First-principles data

formula, space group, case, measured, method, remark, highest Γ-point phonon frequency [cm-1]
Ga1 N2 Sc1, "P2/m, #10", +2.4% biaxial strain in the (100) plane, -, PBEsol, without LO-TO splitting, 680
monoclinic HfMo2O8, "C2/c, #15", +3% uniaxial strain along [100], -, r²SCAN, without LO-TO splitting, 1018
NiW3B4, Cm, -, -, PBEsol, without LO-TO splitting, 762
C15 LaMg2, "Fd-3m, #227", -, -, r²SCAN, without LO-TO splitting, 295
Al3 Hf1 Ni1 Rh2 Ti2, "Amm2, #38", -, -, MACE-MPA-0 (machine-learned potential), without LO-TO splitting, 318
C11b Zr2Pd, -, -, -, PET-OMat-S (machine-learned potential), without LO-TO splitting, 213
Al6 Nb1 Rh4 Ta1, "I4/mmm, #139", -, -, PBEsol, without LO-TO splitting, 399
Ga2Te5, I4/m, +1.2% shear strain between [001] and [110], -, r²SCAN, without LO-TO splitting, 233
Nb2 Pd1, "I4/mcm, #140", -, -, HSE06, without LO-TO splitting, 316
B2 PdCu, Pm-3m, at 4 GPa, -, r²SCAN, without LO-TO splitting, 224
As1 Li2 O8 P1 Sr2, "Amm2, #38", -, -, MACE-MPA-0 (machine-learned potential), without LO-TO splitting, 1002
Al1 Cu2 Ni1, "I4/mmm, #139", -, -, MACE-MPA-0 (machine-learned potential), without LO-TO splitting, 283
Ge3 Pt2 Zr1, "Pm, #6", -, -, PET-OMat-S (machine-learned potential), doubtful: it relaxed to a cell whose proportions differ from the given one's by over 8%; without LO-TO splitting, 217
Ge1 Li2 Se2 Te1, "Imm2, #44", -, -, r²SCAN, without LO-TO splitting, 361
Ge3 S2 Te1, "P-3m1, #164", -, -, PBEsol, without LO-TO splitting, 243
Cd1 In4 P4 S1, "R3m, #160", -, -, PBEsol, without LO-TO splitting, 326
I1 K2 O6 Y1, "Fm-3m, #225", -, -, LDA, without LO-TO splitting, 774
Cu1 Ni2 Ru1, "P-6m2, #187", -, -, r²SCAN, without LO-TO splitting, 282
CGe2Si5, I-42m, +1.5% shear strain between [110] and [001], -, HSE06, without LO-TO splitting, 695
tetragonal zircon BiVO4, "I4_1/amd, #141", +2.25% biaxial strain in the (001) plane, unstrained BiVO4 (I41/amd): highest zone-centre phonon 858 cm⁻¹ (Raman), HSE06, without LO-TO splitting, 887
ZrIn2Ga, I4/mmm, at 0.5 GPa, -, r²SCAN, without LO-TO splitting, 192
Li2TlAsBr6, R-3, on the lattice of Li2TlSbBr6, -, HSE06, without LO-TO splitting, 259
As1 Ga2 In2 Sb3, "Cm, #8", at 3 GPa, -, PET-MAD-S 1.6 (machine-learned potential), without LO-TO splitting, 254
LiTaN2, I-42d, -, -, PBEsol, without LO-TO splitting, 920
Li1 Rh1 Sn1 Zr1, "F-43m, #216", -, -, BEEF-vdW, without LO-TO splitting, 413
Al2SeSTe, Cc, -, -, PBEsol, without LO-TO splitting, 455
Cu3CdZn2S6, P3m1, -, -, r²SCAN, without LO-TO splitting, 345
V2Pt3Zn, P4/mmm, +0.75% uniaxial strain along [001], -, PBEsol, without LO-TO splitting, 308
Ni6 Sc4 Ti1 V1, "C2/m, #12", at 15 GPa, -, PET-OMAD-S (machine-learned potential), without LO-TO splitting, 328
Al2 As2 In3 P3, "Imm2, #44", -, -, r²SCAN, without LO-TO splitting, 416
Bi3 Ga1 O1, "Pm-3m, #221", -, -, PBEsol, without LO-TO splitting, 145
Ga6P2As3Sb, P-4m2, +3% biaxial strain in the (001) plane, -, LDA, without LO-TO splitting, 342